Computed values

formula  symmetry  system  functional  remark  result  measured
ordered Li2S0.5Se0.5  R-3m, no. 166  (11-20) surface, 4.2 Å thick layer  DFT (PBE)  -  electron affinity χ 1.9 eV  -
WZ aluminium arsenide  -  (11-20) surface, 6.1 Å thick layer  hybrid DFT (HSE06)  -  E_vac − E_VBM 5.9 eV  AlAs (F-43m): ionisation energy = 6 eV
Ga2AlP3 (gallium aluminum phosphide)  I-4m2, no. 119  (100) surface, 3.9 Å thick layer  DFT (PBEsol)  -  E_vac − E_VBM 5.7 eV  -
ThGe2  I41/amd  (110) surface, 7.1 Å film  r2SCAN+SOC  -  calculated VBM–CBM gap 0.0 eV  -
Fe3Ge (iron germanide)  Pm-3m, no. 221  (111) surface, 8.3 Å thick layer  DFT (PBE)  -  net magnetization 1.7 μB/atom  -
ordered Sc0.25Al0.75N  P3m1, no. 156  Pb_{Al} (site 1 of 3), substitution level 1/12  DFT (PBEsol)  -  length of lattice vector a 3.237 Å; cell length c 10.41 Å; average bond length at the dopant site (4 nearest neighbors) 2.253 Å; volumetric strain based on volume per atom 4.014 %  -
tetragonal BaTiO3  P4mm  -  DFT (PBEsol)  -  length of lattice vector a 3.967 Å; cell length c 4.070 Å  a = 4, c = 4.017 Å (diffraction)
SnPtSe4 (tin platinum selenide)  -  nanosheet  DFT (r2SCAN)  -  length of lattice vector a 3.773 Å; unit-cell edge length b 6.520 Å; average nearest-neighbor distance 2.554 Å; thickness d from the bottommost to the topmost atom 3.000 Å; Se–neighbour distance averaged over the 3 closest atoms 2.613 Å  -
BiSb3Se4Te2  Pm, no. 6  nanosheet, 2-layer slab  r2SCAN+D3(BJ)  doubtful  electron affinity χ 4.7 eV  -
β-beryllium monoxide  -  -  SevenNet-l3i5+D3(BJ) (machine-learned potential)  -  cell volume per atom 7 Å³/atom  volume = 6.97 Å³/atom (diffraction)
InB5N6  Cm, no. 8  -  rev-vdW-DF2  -  length of lattice vector a 4.533 Å; unit-cell edge length b 7.678 Å; cell length c 6.485 Å; interaxial angle β in the conventional cell 109.5 degrees  -
Nb3B2 (niobium boride)  P4/mbm, no. 127  O_{B}, substitution level 1/12  DFT (LDA)  -  substitution energy -0.8 eV  -
intermetallic ThSc3  Pm-3m, no. 221  -  PET-MAD-S 1.6 (machine-learned potential)  -  cell volume per atom 27 Å³/atom  -
InGa2PAs2  I-4m2, no. 119  (100) surface, 8.1 Å thick layer  DFT (PBEsol)  -  electron affinity χ 4.1 eV  -
CsCl-type rhodium aluminide  -  -  PET-MAD-S 1.6 (machine-learned potential)  -  cell volume per atom 13 Å³/atom  -
Ta4SeS  P4mm  Br substituting for S, 1 in 4  PET-OMAD-S (machine-learned potential)  -  substitution energy 1.7 eV  -